HISS predicts that Au2CuIn4 [R-3m] has a cell volume per atom of 21.9 Å3/atom. DFT-HSE06 predicts that AgIn2BiSe2 [I-4m2] has a cell volume per atom of 31.5 Å3/atom. DFT-PBEsol predicts that TiRu3Al5 [Imm2] (at 7.5 GPa) has a cell volume per atom of 15.8 Å3/atom. DFT-PBEsol gives Ti3MoNi4 [R-3m] a cell volume per atom of 13.0 Å3/atom. rVV10 gives carbon tetrafluoride phase II (at 1 GPa) a cell volume per atom of 11.6 Å3/atom. When CF4 (C2/c) at ambient pressure is measured, the volume is 13.28 Å³/atom (diffraction). DFT-HSE06 gives ScPtAg2 [P4/mmm] a cell volume per atom of 17.6 Å3/atom. SevenNet-0 (machine-learned potential) predicts that CeCo2Si2 [I4/mmm] has a cell volume per atom of 15.2 Å3/atom. In the lab, it shows a volume of 15.34 Å³/atom (diffraction). DFT-PBEsol predicts that ordered MnGa0.25Al0.75 [Pmmm] (spins alternating (010) planes) has a cell volume per atom of 12.9 Å3/atom. DFT-PBEsol predicts that MgZn2SeTe2 [Immm] has a cell volume per atom of 22.2 Å3/atom. DFT-r2SCAN predicts that Ba3Bi2S7 [I4/mmm] has a cell volume per atom of 29.3 Å3/atom. DFT-PBEsol predicts that AgCu7 [P-6m2] (at 3 GPa) has a cell volume per atom of 13.0 Å3/atom. DFT-r2SCAN gives ZrHf2SiC4 [R3m] a cell volume per atom of 11.6 Å3/atom.